With PBEsol+D3, we obtain for 2H delafossite copper aluminum oxide (-1.2% biaxial strain in the (0001) plane) a theoretical VBM–CBM gap of 1.99 eV.

With DFT (LDA), we obtain for MoWTe4 [P-6m2, hexagonal] (+1.6% biaxial strain in the (0001) plane, other dimensions held) a theoretical VBM–CBM gap of 0.65 eV.

Calculations on copper gallium diselenide [P4/mmm, tetragonal] with MACE-MPA-0 (machine-learned potential) yield a mean atomic volume of 19.0 Å^3/atom. Measurements on CuGaSe2 (I-42d) find a volume of 21.76 Å³/atom (293 K, diffraction).

With DFT-PBE, we obtain for NbNaSe2 [P63/mmc, hexagonal] (+1.2% biaxial strain in the (0001) plane) an electron effective mass m* of 0.55 m_0.

Calculations on MoCrN2 [Pmm2, orthorhombic] with MACE-MPA-0 (machine-learned potential) (remark: without LO-TO splitting) yield an ω_max(Γ) of 536 cm-1.

With DFT-PBE, we obtain for GaSc4N5 [R-3m, rhombohedral] a formation energy of -1.52 eV atom⁻¹.

With DFT-PBEsol, we obtain for NbWCN [P3m1] a ρλ along the c-axis of 55.09 10⁻¹⁶ Ω m².

Calculations on Na2TaNbO6 [P4/mmm] with HSE06@PBE yield a theoretical VBM–CBM gap of 3.59 eV.

Calculations on YNaAsBr [R3m, rhombohedral] (-1% biaxial strain in the (0001) plane) with DFT-PBE yield a mean atomic volume of 27.7 Å^3/atom.

Calculations on Zn2CaSb2 [P-3m1, trigonal] with DFT-PBE yield a mean atomic volume of 26.4 Å^3/atom. Experimentally, it has a volume of 25.50 Å³/atom (diffraction).

With PBE+D3(BJ), we obtain for CuSb2GaS5 [P3m1] a calculated density of 5.012 g/cc, an average nearest-neighbor distance ⟨dNN⟩ of 2.553 Å, a length of lattice vector a of 3.740 Å, a cell length c of 14.69 Å and an average distance from the S site to its first coordination shell of 2.639 Å.

With AM05, we obtain for vacancy-ordered double perovskite rubidium hexachlorotellurate (-3.6% biaxial strain in the (001) plane) an electron effective mass m* of 0.59 m_0.

With DFT-r2SCAN, we obtain for cubic aluminum antimonide (on the lattice of GaSb) a B0 of 62 GPa. Measurements on unstrained AlSb (zincblende, F-43m) find a bulk modulus of 59 GPa.

With DFT (LDA), we obtain for InGaAlP3 [Imm2] (on the lattice of InGaAlAs3) an electron effective mass m* of 0.07 m_0.

With PET-OMat-S (machine-learned potential), we obtain for AlNb4C3 [P63/mmc, hexagonal] (at 2 GPa) a mean atomic volume of 13.0 Å^3/atom.

With DFT-PBEsol, we obtain for hexagonal Gd2O3 [P-3m1] (-1.5% uniaxial strain along [1-100]) (remark: without LO-TO splitting) an ω_max(Γ) of 478 cm-1. Experiment gives unstrained Gd2O3 (Ia-3) a highest zone-centre phonon of 569 cm⁻¹ (powder, Raman).

With PBE0, we obtain for InBN2 [P3m1] a theoretical VBM–CBM gap of 2.65 eV.

Calculations on Cd2Ta2O7 [Fd-3m] (+3% biaxial strain in the (001) plane) with DFT-PBEsol yield an average in-plane stress (tensile positive) of 8.046 GPa.

Calculations on a nanosheet of Ge2SSe (-1.2% biaxial strain in its plane) with DFT-r2SCAN yield an ionization energy of 4.24 eV.

Calculations on MgNiO2 [C2/m] with DFT-PBEsol (remark: not the ground state) yield a mean atomic volume of 9.1 Å^3/atom.

Calculations on WTiSe2 [P-3m1, trigonal] with PET-OMat-S (machine-learned potential) yield a formation energy of -0.28 eV atom⁻¹.

With DFT-PBEsol, we obtain for iron digermanide [Fmmm, orthorhombic] a length of lattice vector a of 4.873 Å, a lattice constant b of 8.215 Å, a cell length c of 8.240 Å, a calculated density of 8.099 g/cc and an average nearest-neighbor distance ⟨dNN⟩ of 2.486 Å. Experiment gives FeGe2 (tetragonal, I4/mcm) a density of 7.7 g/cm³.

Calculations on Co6NbW [P4/mmm, tetragonal] (+3.6% biaxial strain in the (001) plane, other dimensions held) with DFT (LDA) yield a DOS within ~0.2 eV of EF of 1.122 states/eV per atom.

With DFT-PBEsol, we obtain for NaH [Fm-3m] (-0.75% biaxial strain in the (001) plane) a static relative permittivity of 9.4.

With PBE+D3(BJ), we obtain for BiSbSeTe2 [R3m] (-2.4% uniaxial strain along [0001]) a mean atomic volume of 30.2 Å^3/atom.

With LDA+SOC, we obtain for a nanosheet of MoSSe a theoretical VBM–CBM gap of 0.00 eV.

With DFT-PBEsol, we obtain for ZnMgO2 [R-3m, rhombohedral] (+1.6% biaxial strain in the (0001) plane) a length of lattice vector a of 3.055 Å, a cell length c of 14.47 Å, a calculated density of 5.181 g/cc, an average nearest-neighbor distance ⟨dNN⟩ of 2.128 Å, a shortest Zn–neighbor distance in the first coordination shell of 2.155 Å and a largest Zn–ligand distance in the first coordination shell of 2.155 Å.

With DFT-PBEsol, we obtain for MoNbO5 [Amm2, orthorhombic] (-1.5% biaxial strain in the (001) plane) a length of lattice vector a of 3.739 Å, a lattice constant b of 3.776 Å, a cell length c of 13.07 Å, a calculated density of 4.840 g/cc, an average nearest-neighbor distance ⟨dNN⟩ of 1.876 Å and a shortest Nb–neighbor distance in the first coordination shell of 1.801 Å.

Calculations on ZnSiSb2 [P3m1, trigonal] (+3.6% uniaxial strain along [0001], other dimensions held) with DFT-PBE yield a DOS within ~0.2 eV of EF of 0.319 states/eV per atom, a strain energy per atom of 9.813 meV atom⁻¹ and a stress along the uniaxial loading direction (positive for tension) of 2.949 GPa.

With PET-MAD-S 1.6 (machine-learned potential), we obtain for alpha-tungsten trioxide [P4/nmm, tetragonal] (+1% uniaxial strain along [110]) a mean atomic volume of 14.0 Å^3/atom. In experiments on unstrained WO3 (P4/nmm), the volume is 13.83 Å³/atom (diffraction).

With SevenNet-0 (machine-learned potential), we obtain for V2CaSrO6 [P4/mmm, tetragonal] a mean atomic volume of 11.7 Å^3/atom.

With SCAN, we obtain for a sheet of Sn2SSe (on the lattice of Ge2SSe) an ionization energy of 4.33 eV.